SevenNet-0 (machine-learned potential) predicts that Ru2CoCuAl2 in P4/mmm has a C44 of 95.81 GPa, a VRH Poisson's ratio of 0.383, an aggregate compressional wave velocity VP of 5.937 km s⁻¹, a transverse sound velocity vt of the polycrystalline aggregate of 2.585 km s⁻¹ and an elastic Debye temperature θD of 369.7 K.
DFT-LDA gives I3 Sb1 in P63, No. 173 (-2.4% uniaxial deformation along [11-20]) (remark: doubtful) a directionally averaged hole effective mass (harmonic mean) of 1.908 m_e, a strain energy per atom of 2.005 meV per atom and a uniaxial tensile stress (negative in compression) of -0.702 GPa.
DFT (PBE) predicts that SrS in Fm-3m (on the lattice of SrSe) (remark: without LO-TO splitting) has a highest Γ-point phonon frequency of 127 1/cm. As measured, unstrained SrS (NaCl type, Fm-3m) has a zone-centre TO phonon of 194 cm⁻¹.
PET-OMat-S (machine-learned potential) predicts that Sr2CoVO6 in P4/mmm (remark: without LO-TO splitting) has a highest Γ-point phonon frequency of 601 1/cm.
CHGNet 0.3.0 (machine-learned potential) gives Ge1 O4 Si1 in P321, No. 150 (under biaxial strain of -0.8% in the (0001) plane) a strain energy per atom of 0.467 meV per atom and an avg. in-plane stress (+ = tension) of -0.561 GPa.
rev-vdW-DF2 gives Hg2CrO4 in C2/c a directionally averaged hole effective mass (harmonic mean) of 0.656 m_e.
DFT (PBEsol) gives Hf1 Mo2 N4 Ti1 in Pmm2, No. 25 a cell volume per atom of 10.0 A^3/atom.
PBE+D3(BJ)+SOC gives Al1 Ga1 N2 in P3m1, No. 156 (under biaxial strain of +1.5% in the (0001) plane) a theoretical band gap of 2.60 eV.
HSE06@PBE gives Ge1 O4 Zr1 in I-4m2, No. 119 (under biaxial strain of +3% in the (110) plane) a theoretical band gap of 4.39 eV.
vdW-DF-cx gives L12 NbRh3 a C44 of 203.1 GPa, a VRH Poisson's ratio of 0.257, an aggregate compressional wave velocity VP of 6.563 km s⁻¹, a transverse sound velocity vt of the polycrystalline aggregate of 3.755 km s⁻¹ and an elastic Debye temperature θD of 510.9 K.
DFT (PBEsol) predicts that Ag1 In2 in C2/m, No. 12 has an average distance from the Ag site to its 6 nearest neighbors of 2.873 Å.
rVV10 gives I2 S1 Si1 in C2/m, No. 12 (+1.5% uniaxial deformation along [010]) a cell volume per atom of 32.4 A^3/atom.
SCAN predicts that Mg1 O6 Sn5 in Cm, No. 8 has a theoretical band gap of 0.90 eV.
PET-OMat-S (machine-learned potential) gives In1 K2 Tl1 in F-43m, No. 216 an E_form of -0.06 eV/atom.
PBE+U predicts that Cs2 F12 Fe3 Ti1 in C2/m, No. 12 has a cell length a of 12.99 Å, a lattice constant b of 7.523 Å, a unit-cell parameter c of 7.732 Å and a cell angle beta (conventional cell) of 124.0 deg.
MACE-MPA-0 (machine-learned potential) predicts that Pd3 Pt1 Si4 in R3, No. 146 has a softest optical mode frequency at q = 0 (negative if unstable) of 72.20 1/cm.
DFT (PBE) gives Ge2 Si1 in P-6m2, No. 187 a cell volume per atom of 22.6 A^3/atom.
rigid-ion Morse (force field) gives ZrSiO4 in P63mc a cell volume per atom of 24.4 A^3/atom. In experiments on ZrSiO4 (I41/amd), the volume is 10.91 Å³/atom (diffraction).
HSE06@PBE gives Br4 Pb1 Sr1 in P4/nmm, No. 129 a theoretical lowest direct bandgap of 3.857 eV.
DFT (PBEsol) predicts that Cs2Pb2Cl3Br3 in P-4m2 has a cell volume per atom of 38.1 A^3/atom.
HSE06@PBE gives beta-AlGaO3 a theoretical lowest direct bandgap of 5.372 eV. In the lab, AlGaO3 (alloy, R-3c) shows a band gap of 6.45 eV (film, XPS energy-loss onset).
DFT (PBEsol) gives Cd1 H2 Sn1 Sr1 in P3m1, No. 156 a C44 of 30.50 GPa.
DFT (PBEsol) gives Ag1 Co1 Pd1 Sn1 in Pm, No. 6 an E_form of -0.05 eV/atom.
PBE+D3(BJ) predicts that Pt1 S4 Sn1 in P3m1, No. 156 (under biaxial strain of +0.8% in the (0001) plane) has an electron band mass of 0.55 m_e.
r2SCAN meta-GGA predicts that h-MgO has a cell volume per atom of 11.0 A^3/atom. In the lab, MgO (Fm-3m) shows a volume of 9.34 Å³/atom (diffraction).
r2SCAN+D3(BJ) gives S3 Se5 W4 in P3m1, No. 156 (+1.5% uniaxial deformation along [0001]) a theoretical band gap of 0.87 eV.
DFT (PBE) gives MoWO6 in Amm2 (+0.8% biaxial strain in the (001) plane) a cell volume per atom of 14.5 A^3/atom.
PET-OMat-S (machine-learned potential) predicts that Al1 N3 Sc2 in P-3m1, No. 164 (at the lattice parameters of Sc2GaN3) has a C44 of 108.0 GPa, a VRH Poisson's ratio of 0.233, an aggregate compressional wave velocity VP of 8.966 km s⁻¹, a transverse sound velocity vt of the polycrystalline aggregate of 5.291 km s⁻¹ and an elastic Debye temperature θD of 785.8 K.
rev-vdW-DF2 predicts that Pb3ZnSSe3 in R3m has a cell volume per atom of 32.6 A^3/atom.
DFT (PBEsol) predicts that HfMo2CN2 in P3m1 (at 2 GPa) has a theoretical density of 9.337 g/cm^3, a mean nearest-neighbour (NN) spacing of 2.062 Å and an average distance from the Mo site to its 4 nearest neighbors of 2.071 Å.
WC gives GeS in Fm-3m (on the lattice of GeSe) a theoretical lowest direct bandgap of 0.186 eV. In the lab, unstrained GeS (Pnma) shows a smallest direct gap of 1.7 eV (single crystal, 20 K, photoreflectance).
PBE+U gives Co1 Li4 O6 Te1 in C2, No. 5 a largest local magnetic moment (spin contribution) of 2.710 μ_B.